Calculated properties

With DFT (r2SCAN), we obtain for ScTiSnN (space group P-3m1) a formation enthalpy of -1.29 eV/atom.

With DFT (r2SCAN), we obtain for MgSn2Cl6 (space group #12) a hole eff. mass (directional harmonic avg.) of 1.960 mₑ.

Calculations on Sc8SnGe3N2 (space group #38) with HISS yield a calculated Eg of 0.00 eV.

Calculations on Cu4HF3 (space group #221) with PET-MAD-S 1.6 (machine-learned potential) (remark: without LO-TO splitting) yield a highest Γ-point phonon frequency of 287 cm⁻¹.

Calculations on MnFe3S4 (space group #111) with DFT (PBEsol) yield an atomic volume of 16.0 Å^3/atom.

With PET-MAD-S 1.6 (machine-learned potential), we obtain for TiPtSi2 (space group #47) (uniaxial strain ∥ [010]: -1%) (remark: doubtful: it relaxed to a cell whose proportions differ from the given one's by over 8%) a strain energy per atom of 0.538 meV per atom and a uniaxial stress (tension positive) of -1.240 GPa.

Calculations on MgScS2 (space group R-3m) with PET-OMAD-S (machine-learned potential) (remark: without LO-TO splitting) yield a highest Γ-point phonon frequency of 313 cm⁻¹.

With SevenNet-0 (machine-learned potential), we obtain for SrCaHf2O6 (space group #31) a lowest q = 0 optical phonon frequency ν_opt (minus sign if imaginary) of 81.67 cm⁻¹.

With DFT (r2SCAN), we obtain for CrRu2ZnN (space group #123) (remark: without LO-TO splitting) a highest Γ-point phonon frequency of 545 cm⁻¹.

With M08-HX, we obtain for In4Al2Sb3As3 (space group P-4m2) (-1.2% biaxial strain in the (001) plane) a lowest photon energy hν with α ≥ 10 μm⁻¹ of 3.655 eV, a reflectance (589 nm) of 22.61 %, a real refractive index (589 nm) of 2.813, a real refractive index (193 nm) of 4.008 and an extinction coefficient κ (λ = 193 nm) of 2.567.

With hybrid DFT (HSE06), we obtain for TaIrO4 (space group Pmn21) a calculated Eg of 0.59 eV.

With DFT (LDA), we obtain for RhSn2 (space group #64) (under biaxial strain of +1% in the (010) plane) a near-Fermi-level density of states (DOS, window half-width ≈ 0.4 eV) of 0.392 states/eV per atom.

Calculations on ST12 germanium (under biaxial strain of -0.5% in the (001) plane) with DFT (r2SCAN) yield a conduction-band effective mass of 0.10 mₑ. Experimentally, unstrained Ge (Fd-3m) has an electron mass of 0.082 m_e (light electrons (smaller of two masses)).

Calculations on C2H4As4 (space group #9) with r²SCAN+D3(BJ) yield an atomic volume of 15.7 Å^3/atom.

Calculations on HfTaV2C4 (space group C2/m) with DFT (r2SCAN) yield a formation enthalpy of -0.72 eV/atom.

Calculations on molybdenum mononitride (space group #62) (uniaxial strain ∥ [001]: -2.4%) with DFT (r2SCAN) yield a cell parameter a of 5.670 Å, a b lattice parameter of 2.869 Å, a cell length c of 4.901 Å, a density ρ of 9.159 g/cm3, a mean NN distance of 2.147 Å and a d_min(Mo–first shell) of 2.147 Å. When unstrained MoN (hexagonal) is measured, the density is 9.18 g/cm³ (theoretical density).

Calculations on Mg2Pb3S4Se (space group Imm2) with MS-B86bl (remark: doubtful: it includes the strain energy of another functional's geometry) yield a formation enthalpy of -0.67 eV/atom.

With DFT (PBEsol), we obtain for Fe2CoAlC (space group P4/mmm) (at 1.5 GPa) a relative change in volume ΔV/V0 of -0.621 %.

With DFT (r2SCAN), we obtain for Fe3Au5 (space group Cmmm) a near-Fermi-level density of states (DOS, window half-width ≈ 0.2 eV) of 0.691 states/eV per atom and a DOS spin polarization near EF of -61.22 %.

With OFR2, we obtain for TaSi2 (space group Cmcm) a near-Fermi-level density of states (DOS, window half-width ≈ 0.2 eV) of 0.391 states/eV per atom.

With DFT (r2SCAN), we obtain for PdCrTe4 (space group P2/m) a magnetization M of 0.46 Bohr magnetons per atom.

With hybrid DFT (HSE06), we obtain for La2MnPt3As4 (space group #115) (FM) (remark: doubtful: it includes the strain energy of another functional's geometry) a formation enthalpy of -1.09 eV/atom.

Calculations on HfZrV2Se8 (space group #10) (at 1 gigapascals) with PBEsol+DMFT yield a largest local d moment surviving at long times in the paramagnet of 1.021 Bohr magnetons, a largest instantaneous d-shell magnetic moment of 2.008 Bohr magnetons and a quasiparticle mass enhancement of 1.956.

Calculations on C2H6Hg (space group #14) with HSE06+D3 yield an atomic volume of 11.2 Å^3/atom.

With DFT (PBEsol), we obtain for Fe2Co4AlZn (space group #129) a formation enthalpy of -0.21 eV/atom.

With DFT (PBEsol), we obtain for CoFe5 (space group Amm2) (remark: doubtful) a maximum distance from Co to its first-shell neighbors of 2.454 Å.

With SOGGA, we obtain for hexagonal yttrium disilicide (+1.12% shear, axes [1-100] and [11-20]) (remark: doubtful: the k-mesh, or the interpolation on it, may be too coarse) a strain energy per atom of -0.251 meV per atom and a shear stress τ of -0.273 GPa.

With SevenNet-l3i5 (machine-learned potential), we obtain for Co2HfGe2 (space group #139) an atomic volume of 14.6 Å^3/atom.

Calculations on Ti4GaC2S (space group #187) with DFT (r2SCAN) yield an atomic volume of 13.1 Å^3/atom.

With DFT (PBEsol), we obtain for D022 VPd3 (space group I4/mmm) an atomic volume of 14.0 Å^3/atom. In the lab, it shows a volume of 14.34 Å³/atom (diffraction).

Calculations on fergusonite yttrium niobate (space group #15) (under biaxial strain of -2.25% in the (010) plane, other dimensions fixed) with hybrid DFT (HSE06) yield a calculated minimum vertical band gap of 5.473 eV, a strain energy per atom of 17.83 meV per atom and a mean biaxial stress (tension positive) of -10.52 GPa. Experiment gives unstrained YNbO4 (monoclinic fergusonite, C2/c) a band gap of 4.55 eV (powder, UV-vis diffuse reflectance).

With GFN1-xTB (tight binding), we obtain for RhCu11 (space group #12) (remark: without LO-TO splitting) a highest Γ-point phonon frequency of 167 cm⁻¹.